PBEsol run on Ru3HgC in R-3m finished: magnetic moment per atom = 0.00 Bohr magnetons per atom
PBEsol run on CoH2Ni in P4/mmm, #123 finished: magnetic moment per atom = 0.31 Bohr magnetons per atom
PBEsol run on Al2CoIr in P4/mmm, #123 finished: magnetic moment per atom = 0.05 Bohr magnetons per atom
PBEsol run on iron monoboride (FeB) in Pnma, #62, (001) surface, 7.9 Å film finished: magnetic moment per atom = 0.80 Bohr magnetons per atom
PBEsol run on AlCo2Cu2 in I4/mmm, #139, (001) surface, 7.3 Å film finished: magnetic moment per atom = 0.31 Bohr magnetons per atom
r2SCAN run on CoCuNiPd in Pmm2, #25 finished: magnetic moment per atom = 0.71 Bohr magnetons per atom
PBEsol run on Fe4MnNi8PdPt2 in Fmm2, #42 finished: magnetic moment per atom = 1.33 Bohr magnetons per atom
LDA run on CoCu in C2/m, #12, (100) surface, 16.2 Å film finished: magnetic moment per atom = 0.76 Bohr magnetons per atom
PBE run on D03 triiron silicide, (110) surface, 7.9 Å film finished: magnetic moment per atom = 1.49 Bohr magnetons per atom
optB88-vdW run on dicobalt boride (Co2B), (101) thin film, about 8 Å thick, with P for the outermost B finished: magnetic moment per atom = 0.62 Bohr magnetons per atom
PBEsol run on L12 Fe3Ni, (111) surface, 4.0 Å film finished: magnetic moment per atom = 2.16 Bohr magnetons per atom
PBEsol run on nickel (Ni), (110) thin film, about 9 Å thick, with Pd for the outermost Ni finished: magnetic moment per atom = 0.59 Bohr magnetons per atom
PBEsol run on TiN in P-6m2, (11-20) surface, 5.7 Å film finished: magnetic moment per atom = 0.16 Bohr magnetons per atom
rSCAN run on FeMn in Pm-3m, #221, (110) surface, 5.9 Å film finished: magnetic moment per atom = 2.36 Bohr magnetons per atom
PBEsol run on Heusler MnNi2Sb in Fm-3m, #225 finished: magnetic moment per atom = 0.96 Bohr magnetons per atom [experiment: saturation moment per atom = 0.88 μB (L2_1)]
r2SCAN run on Fe3Ge in Pm-3m, (111) surface, 10.5 Å film finished: magnetic moment per atom = 1.94 Bohr magnetons per atom
PBEsol run on Co2SnV in Fm-3m, #225, (110) surface, 4.2 Å film (remark: doubtful) finished: magnetic moment per atom = 0.00 Bohr magnetons per atom
PBEsol run on O6RuSr2Ti in I4/m, #87 finished: magnetic moment per atom = 0.20 Bohr magnetons per atom
PBE+U run on O4TiV in P-421m, #113, (100) surface, 6.9 Å film finished: magnetic moment per atom = 0.17 Bohr magnetons per atom
rev-vdW-DF2 run on AsClFe2 in P4mm, #99, two-dimensional (2D) nanosheet, 3 layers finished: magnetic moment per atom = 1.15 Bohr magnetons per atom
SCAN run on NbO8TaTiV in Pm, #6 finished: magnetic moment per atom = 0.25 Bohr magnetons per atom
LDA run on ilmenite-type CoMnO3 (remark: not the ground state) finished: magnetic moment per atom = 1.14 Bohr magnetons per atom [experiment: saturation moment per atom = 0.14 μB (ilmenite, approximate, per formula unit)]
PBE run on D022 Pt3V, (100) surface, 5.8 Å film finished: magnetic moment per atom = 0.40 Bohr magnetons per atom
PBEsol run on shandite-type Co3S2Sn2 finished: magnetic moment per atom = 0.13 Bohr magnetons per atom [experiment: net moment = 0.129 μB/atom (roughly, at 2 K, by SQUID magnetometry, on a single crystal)]